First-principles data

RuCoSi4 [R-3m], at 7.5 GPa by DFT (PBEsol) -> volumetric change -3.627 %
AuLiB₂C₂ [#164] by DFT (PBE) -> heat of formation -0.01 eV atom⁻¹
Ba2ZnBiSb [Ima2] by PBE0@PBE -> calculated VBM–CBM gap 1.24 eV
VTiO₄ [#119], starting from the F₂₂₂ structure by DFT (PBE) (remark: doubtful: it includes the strain energy of another functional's geometry) -> heat of formation -2.61 eV atom⁻¹
MnAuAs [#129], fixed CuMnAs cell by DFT (PBE) -> average nearest-neighbor distance 2.374 angstrom, mean distance d_avg of the 12 nearest atoms from the Au site 2.725 angstrom
NbHfBa₂O₆ [#123] by SevenNet-l3i5 (machine-learned potential) -> cell volume per atom 14.6 Å³ per atom
ZrNb4TaN6 [P3m1] by DFT (PBEsol) -> N(E) within ~0.4 eV of E_F 0.415 states/eV per atom
Bi3SbSe2Te4, sheet, -0.75% biaxial strain in its plane by DFT (PBEsol) -> total energy per atom referenced to zero strain 0.988 meV per atom, average in-plane stress (tensile positive) -0.598 N/m
La₂Na₂Si₃O₁₀ [#139] by SevenNet-l3i5+D3(BJ) (machine-learned potential) -> bulk modulus K 90 GPa
Cu₃Se₂ [#113] by DFT (PBEsol) -> cell volume per atom 16.9 Å³ per atom [experiment: volume 17.54 Å³/atom (diffraction)]
Mo2GeSi3 [Amm2] by SevenNet-0 (machine-learned potential) (remark: without LO-TO splitting) -> maximum zone-center phonon frequency (no LO-TO splitting) 339 cm-1
ordered Mg₀.₂₅Zn₀.₇₅O [#156], under biaxial strain of -3.6% in the (112̄0) plane, other dimensions fixed by AM05 -> m_e* 0.24 m_0
ordered AlP₀.₆As₀.₄ [#119] by DFT (PBEsol) -> cell volume per atom 21.4 Å³ per atom
Na4Au2CSe [Amm2] by PW91 -> cell volume per atom 21.2 Å³ per atom
TaNbN2 [Pm], -1% biaxial strain in the (001) plane by DFT (PBE) -> calculated VBM–CBM gap 0.00 eV
4H-Ge, -3% equibiaxial strain in (0001) by GFN1-xTB (tight binding) -> cell volume per atom 23.4 Å³ per atom [experiment: unstrained Ge (Fd-3m): volume 22.64 Å³/atom (298 K, diffraction)]
NaSi₂N₃ [#36], under uniaxial strain of -0.8% in the [010] direction by DFT (PBEsol) -> cell volume per atom 10.6 Å³ per atom [experiment: unstrained NaSi2N3 (Cmc21): volume 10.59 Å³/atom (293 K, diffraction)]
WTi3Si4 [Pmm2] by DFT (PBEsol) -> heat of formation -0.47 eV atom⁻¹
ordered Mg₀.₅Zn₂.₅Sb₂ [#111], under 1.5 GPa pressure by DFT-LDA -> cell volume per atom 23.8 Å³ per atom
V3S4Se2 [P-3m1] by DFT-LDA -> max. atomic spin moment m_s 0.005 μ_B
NiKF₃ [#123], under 1.5 GPa pressure by rSCAN -> net magnetization 0.00 μB/atom
NbLuO₄ [#115] by LAK -> calculated E_g^dir 2.347 eV
MoSSe [P-6m2], +6.75% shear strain between [11-20] and [1-100] by r²SCAN+rVV10 -> hole eff. mass (directional harmonic avg.) 0.806 m_0, total energy per atom referenced to zero strain 21.31 meV per atom, shear stress component 5.190 GPa
L12 Pd₃Au [#221] by DFT (PBEsol) -> density 14.18 g cm⁻³, average nearest-neighbor distance 2.775 angstrom, a 3.925 angstrom, mean distance d_avg of the 12 nearest atoms from the Pd site 2.775 angstrom